| formula | symmetry | case | functional | cell volume per atom [Å3/atom] | measured |
|---|---|---|---|---|---|
| MnFeCd | Pnma, orthorhombic | - | r2SCAN | 15.8 | - |
| NbCu2CoAl2 | Pmma, orthorhombic | uniaxial strain ε = +2% along [010] | r²SCAN+rVV10 | 13.0 | - |
| BeAs2 | C2/c, monoclinic | at 12 GPa | PET-OMAD-S (machine-learned potential) | 16.5 | - |
| Ga5N2As3 | R3m, rhombohedral | - | r2SCAN | 18.0 | - |
| RhCo2Ni8 | C2/m, monoclinic | - | PBEsol | 10.7 | - |
| Ir3Ni2Cu | P4mm, tetragonal | - | BEEF-vdW | 13.2 | - |
| Cd4Pd2GaAl | P-6m2, hexagonal | (0001) plane strained biaxially by -1.2% | r²SCAN-L | 18.5 | - |
| KBiSSe | R3m, rhombohedral | ordered R3m structure with 33% unlike-atom pairs | HSE06 | 28.9 | - |
| Cd6S5Se | R3m, rhombohedral | at 1 GPa | PET-MAD-S 1.6 (machine-learned potential) | 25.5 | - |
| Ga4P2AsSb | P3m1, trigonal | (0001) plane strained biaxially by +3% | PBEsol | 23.8 | - |
| C14H14N4O6 | P-1 | -1.2% uniaxial strain along [010] | HSE06+D3 | 8.9 | unstrained C14H14N4O6 (P-1): volume 8.87 Å³/atom (100 K, diffraction) |
| Be2SnPbAs4 | I-4, tetragonal | - | PET-OMAD-S (machine-learned potential) | 22.4 | - |
| Mg2Zn3S2Te3 | R3m, rhombohedral | uniaxial strain ε = -2% along [1-100] | PBEsol | 25.8 | - |
| Nb2Co3NiSi4 | P-4m2 | - | PBEsol | 12.5 | - |
| NbMo3Se6Te2 | P3m1, trigonal | - | rev-vdW-DF2 | 22.0 | - |
| Cu3AsTe4 | Pmn21 | -0.75% biaxial strain in the (001) plane | r2SCAN | 26.2 | - |